LaCoIn$_{4}$ (Cmcm, No. 63) by r2SCAN => lattice constant a 4.494 Å, lattice constant b 17.08 Å, lattice constant c 7.163 Å, density 7.937 g/cm³, mean distance to the nearest neighbour 2.784 Å
Sn$_{3}$Ge$_{12}$Si (R3m, No. 160) by r2SCAN => lattice constant a 4.130 Å, lattice constant c 80.91 Å, density 5.233 g/cm³, mean distance to the nearest neighbour 2.488 Å
Y6ScInN8 (P2/m), -1.6% uniaxial strain along [100] by r2SCAN => lattice constant a 5.833 Å, lattice constant b 3.430 Å, lattice constant c 11.27 Å, density 6.017 g/cm³, mean distance to the nearest neighbour 2.377 Å, shortest distance from Sc to its first shell of neighbours 2.314 Å
Zr$_{2}$Si (I4/mcm, No. 140) by r2SCAN => lattice constant a 6.628 Å, lattice constant c 5.299 Å, density 6.007 g/cm³, mean distance to the nearest neighbour 2.768 Å, shortest distance from Zr to another atom 2.828 Å [measured: a = 6.609, c = 5.298 Å (C16), density = 5.99 g/cm³ (tetragonal, theoretical density)]
Fe$_{5}$Co$_{2}$Ni (R3m, No. 160) by r2SCAN => lattice constant a 4.013 Å, lattice constant c 19.71 Å, density 8.259 g/cm³, mean distance to the nearest neighbour 2.439 Å
ScGe$_{2}$SbTe$_{5}$ (P3m1, No. 156), -2% biaxial strain in the (0001) plane by r2SCAN+rVV10 => lattice constant a 4.120 Å, lattice constant c 17.35 Å, density 6.184 g/cm³, mean distance to the nearest neighbour 2.901 Å, shortest distance from Sc to its first shell of neighbours 2.860 Å, longest distance from Sc to its first shell of neighbours 3.007 Å
CaSeO$_{3}$ (P2$_{1}$/c, No. 14), -0.75% biaxial strain in the (010) plane by r2SCAN => lattice constant a 6.353 Å, lattice constant b 6.832 Å, lattice constant c 8.130 Å, density 3.944 g/cm³, mean distance to the nearest neighbour 1.841 Å, shortest distance from O to its first shell of neighbours 1.698 Å
rhombohedral Bi (R-3m), +1.5% uniaxial strain along [11-20] by r2SCAN => lattice constant a 4.536 Å, lattice constant c 12.27 Å, density 9.434 g/cm³, mean distance to the nearest neighbour 3.070 Å, shortest distance from Bi to its first shell of neighbours 3.070 Å, longest distance from Bi to its first shell of neighbours 3.624 Å [measured: unstrained Bi (rhombohedral, R-3m): a = 4.546 Å, density = 9.8 g/cm³ (298 K)]
BeCd$_{4}$Se$_{5}$ (I$\bar{4}$, No. 82) by HSE06 => lattice constant a 9.354 Å, lattice constant c 5.954 Å, density 5.441 g/cm³, mean distance to the nearest neighbour 2.450 Å
Sr$_{4}$ZnCdO$_{6}$ (C2/m, No. 12), at 6 GPa by HSE06 => lattice constant a 5.244 Å, lattice constant b 13.15 Å, lattice constant c 5.240 Å, density 5.830 g/cm³, mean distance to the nearest neighbour 2.172 Å, shortest distance from Zn to its first shell of neighbours 1.890 Å
TaNb$_{3}$N$_{4}$ (Pmm2, No. 25) by r2SCAN => lattice constant a 2.965 Å, lattice constant b 5.592 Å, lattice constant c 5.139 Å, density 10.05 g/cm³, mean distance to the nearest neighbour 2.204 Å
Pb$_{3}$SnS$_{4}$ (C2/c, No. 15), -0.5% uniaxial strain along [001] by HSE06 => lattice constant a 14.56 Å, lattice constant b 8.397 Å, lattice constant c 7.224 Å, density 6.931 g/cm³, mean distance to the nearest neighbour 2.930 Å, mean transverse strain 0.155 %
Hf$_{3}$Zr$_{2}$N$_{4}$ (C2/m, No. 12), +2.4% biaxial strain in the (001) plane by r2SCAN => lattice constant a 10.85 Å, lattice constant b 3.275 Å, lattice constant c 7.881 Å, density 10.64 g/cm³, mean distance to the nearest neighbour 2.224 Å, shortest distance from N to its first shell of neighbours 2.191 Å
Y$_{4}$CdAuZn$_{2}$ (Pmm2, No. 25), +0.75% biaxial strain in the (100) plane by r2SCAN => lattice constant a 3.596 Å, lattice constant b 5.142 Å, lattice constant c 10.26 Å, density 6.968 g/cm³, mean distance to the nearest neighbour 3.090 Å, shortest distance from Au to its first shell of neighbours 3.109 Å
Nb$_{8}$Mn (I4/mmm, No. 139) by r2SCAN => lattice constant a 9.765 Å, lattice constant c 3.239 Å, density 8.583 g/cm³, mean distance to the nearest neighbour 2.757 Å
ZnCdSi$_{2}$As$_{4}$ (I$\bar{4}$, No. 82) by PBEsol => lattice constant a 5.732 Å, lattice constant c 10.98 Å, density 4.910 g/cm³, mean distance to the nearest neighbour 2.409 Å
Cr$_{3}$Al (Pm$\bar{3}$n, No. 223) by r2SCAN => lattice constant a 4.551 Å, density 6.445 g/cm³, mean distance to the nearest neighbour 2.343 Å
Co8P8Te5Se3 (P1), -3% biaxial strain in the (001) plane by HSE06 => lattice constant a 5.546 Å, lattice constant b 5.648 Å, lattice constant c 11.58 Å, density 7.298 g/cm³, mean distance to the nearest neighbour 2.258 Å, shortest distance from Se to its first shell of neighbours 2.319 Å
Ti$_{5}$Rh (C2/m, No. 12) by r2SCAN => lattice constant a 10.08 Å, lattice constant b 3.072 Å, lattice constant c 6.675 Å, density 5.839 g/cm³, mean distance to the nearest neighbour 2.678 Å, β of the conventional cell 109.7 °
Ba$_{2}$BiSbO$_{6}$ (Cm, No. 8) by r2SCAN => lattice constant a 10.39 Å, lattice constant b 6.023 Å, lattice constant c 10.73 Å, density 7.329 g/cm³, mean distance to the nearest neighbour 2.180 Å, β of the conventional cell 108.8 °
Cu$_{4}$Hg$_{2}$SiGeS$_{4}$Se$_{4}$ (P1, No. 1), -0.8% biaxial strain in the (010) plane by HSE06 => lattice constant a 6.621 Å, lattice constant b 6.766 Å, lattice constant c 7.907 Å, density 5.883 g/cm³, mean distance to the nearest neighbour 2.299 Å, shortest distance from Hg to its first shell of neighbours 2.563 Å
VNiSi (Pnma), -2% biaxial strain in the (010) plane by r2SCAN => lattice constant a 5.856 Å, lattice constant b 3.579 Å, lattice constant c 6.748 Å, density 6.469 g/cm³, mean distance to the nearest neighbour 2.313 Å, shortest distance from Si to its first shell of neighbours 2.235 Å [measured: VNiSi (Pnma): a = 5.956 Å (powder, Guinier X-ray diffraction, on the paper's own axes)]
RhNi$_{3}$Cu$_{4}$ (I4/mmm, No. 139), at 20 GPa by r2SCAN => lattice constant a 3.464 Å, lattice constant c 14.01 Å, density 10.53 g/cm³, mean distance to the nearest neighbour 2.424 Å, shortest distance from Cu to its first shell of neighbours 2.415 Å, longest distance from Cu to its first shell of neighbours 2.510 Å
Ti$_{3}$RuCoCu (P4mm, No. 99) by PBEsol => lattice constant a 3.008 Å, lattice constant c 9.002 Å, density 7.485 g/cm³, mean distance to the nearest neighbour 2.588 Å